DFT results

| Formula | Symmetry | Case | observed | Functional | Remark | Result |
|---|---|---|---|---|---|---|
| InGa3Se4 | P3m1 | +2.4% uniaxial strain along [11-20] | - | PBE+D3(BJ) | - | V/N 26 Å^3/atom |
| BaGa₂ZrO₆ | P4/mmm | - | - | rSCAN | - | V/N 11 Å^3/atom |
| HfPdSe₄ | P2/m | +2% (100) biaxial strain | - | rev-vdW-DF2 | - | strain energy per atom 5.157 meV atom⁻¹; ⟨σ_∥⟩ (tension positive) 1.857 GPa |
| ordered In₀.₇₅Ga₀.₂₅Se₀.₇₅S₀.₂₅ | - | two-dimensional crystal, both in-plane lattice constants changed by -0.75% | - | r²SCAN | - | computed direct band gap 2.069 eV |
| RuCoNiSi6 | P3m1 | - | - | GGA-PBEsol | - | density of states within about 0.2 eV of the Fermi energy 0.384 states/eV per atom |
| ordered Hf₀.₅Zr₀.₅C | P4/mmm | -4.5% axial strain in the [100] direction | - | PET-OMAD-S (machine-learned potential) | - | V/N 12 Å^3/atom |
| EuScMn₄P₄ | P2/m | +0.8% axial strain in the [010] direction | - | GGA-PBEsol | doubtful | density of states within about 0.2 eV of the Fermi energy 0.784 states/eV per atom; near-E_F spin polarization 19.25 % |
| BaMg4Si3 | P4/mmm | - | a = 4.612 Å | GGA-PBE | - | unit cell dimension a 4.622 angstrom; lattice constant c 8.604 angstrom; mass density 2.881 g/cc; average nearest-neighbor distance 2.776 angstrom |
| ZrSnO₄ | P2/c | - | - | GGA-PBE | - | V/N 14 Å^3/atom |
| Cu2AlGaS4 | I-4 | - | - | GGA-PBE | - | hole effective mass (harmonic mean over directions) 0.530 m_0 |
| wurtzite gallium antimonide | P6₃mc | at 3 GPa | GaSb (P63mc): band gap 0.84 eV (nanostructure, monochromated valence EELS onset) | GGA-PBEsol | - | computed direct band gap 0.166 eV |
| CuGaSeTe | P3m1 | - | - | PET-MAD-S 1.6 (machine-learned potential) | - | C44 17.57 GPa; Poisson's ratio (Hill) 0.306; longitudinal sound velocity v_l (polycrystalline) 3.893 km s⁻¹; polycrystalline shear wave velocity 2.058 km s⁻¹; elastic Debye temperature θ_D 235.2 K |
| ZrSe₃ (zirconium triselenide) | P2₁/m | +1.5% axial strain in the [100] direction | - | GFN1-xTB (tight binding) | - | computed direct band gap 0.564 eV |
| Li₂TaSbO₆ | R3 | - | - | vdW-DF-C09 | - | formation enthalpy -2.3 eV/atom |
| NaSnP | P6₃mc | - | - | PBE+D3(BJ) | - | formation enthalpy -0.3 eV/atom |
| NbSb₂ (niobium diantimonide) | C2/m | +1.6% biaxial strain parallel to (010), zero out-of-plane strain | - | GGA-PBEsol | - | strain energy per atom 8.964 meV atom⁻¹; ⟨σ_∥⟩ (tension positive) 4.042 GPa |